DFT-PBE gives Hf3 N4 Ti1 in Pmm2 (under uniaxial strain of -1.5% in the [001] direction) a volume per atom of 11 Å^3/atom.

GFN1-xTB (tight binding) predicts that Si1 Sn1 in P63mc has a volume per atom of 28 Å^3/atom.

DFT-PBEsol predicts that C1 N1 Nb1 V1 in P-6m2 has a volume per atom of 11 Å^3/atom.

Experimentally, SnSe2 (P-3m1) has a volume of 25.73 Å³/atom (diffraction). rev-vdW-DF2 predicts that 1T-SnSe2 in P-3m1 has a volume per atom of 26 Å^3/atom.

DFT (r2SCAN) predicts that Ca5 O6 Zn1 in P-6m2 (+1.5% (0001) biaxial strain) has a volume per atom of 16 Å^3/atom.

DFT-PBEsol gives HfMo2N3 in P63/mmc (+3% biaxial strain in the (11-20) plane) a volume per atom of 11 Å^3/atom.

DFT (LDA) gives Ge1 S4 Si1 in P-4m2 a volume per atom of 20 Å^3/atom.

PET-MAD-S 1.6 (machine-learned potential) gives Pd3 Rb2 Se4 in Fddd (under uniaxial strain of -1% in the [010] direction) a volume per atom of 27 Å^3/atom.

When unstrained Cl3 Nb1 O1 (P-421m) is measured, the volume is 23.43 Å³/atom (diffraction). r²SCAN+D3(BJ) gives Cl3 Nb1 O1 in P-421m (under uniaxial strain of +1.2% in the [100] direction) a volume per atom of 23 Å^3/atom.

DFT-PBEsol gives cubic perovskite PbMoO3 a volume per atom of 13 Å^3/atom.

DFT (r2SCAN) predicts that Ge1 Hf1 Rh1 in P-62m (under uniaxial strain of +2% in the [0001] direction) has a volume per atom of 16 Å^3/atom.

AM05 gives Cd1 Mg2 O4 Zn1 in Pm (-1.6% (001) biaxial strain) a volume per atom of 13 Å^3/atom.